Computed values

crystal  symmetry  case  functional  remark  calculated band gap [eV]  measured
HfPtSi  Pnma  (001) surface, 11.3 Å film  r2SCAN meta-GGA  -  0.0  -
(110)-oriented zincblende aluminum antimonide surface  -  11.0 Å film  HSE06@PBE  -  1.1  bulk AlSb (zincblende, F-43m): band gap 1.63 eV
ε-TiH2  I4/mmm  (101) surface, 5.0 Å film  DFT (PBE)  -  0.0  bulk TiH2 (Fm-3m): band gap 0 eV (metallic, no gap)
Na4SeSO8  F222  -  HSE06@PBE  -  6.0  -
ScAlO3  C2/m  (001) surface, 12.8 Å film  DFT (PBE)  -  3.8  -
(11$\bar{2}$0)-oriented HgZnSSe surface  No. 156  4.0 Å film  HSE06 hybrid DFT  -  3.1  -
HfSn3O8  P3m1  -  HSE06 hybrid DFT  -  3.9  -
(10$\bar{1}$0)-oriented wurtzite aluminum nitride surface  -  8.1 Å film  DFT (PBE)  -  2.6  bulk AlN (P63mc): band gap 6.3 eV (direct)
(010)-oriented Cs$_{2}$AuCuO$_{2}$ surface  No. 12  5.8 Å film  PBEsol+U  -  1.5  -
NaLiTaNbO$_{6}$  No. 146  -  r2SCAN+rVV10  -  4.6  -
NaCrSSe  R3m  (11-20) surface, 7.4 Å film  DFT (PBE)  doubtful: the gap is so narrow that the bands may be crossed or inverted  0.1  -
PbSnI$_{6}$  No. 146  -  r2SCAN+D3(BJ)  -  1.0  -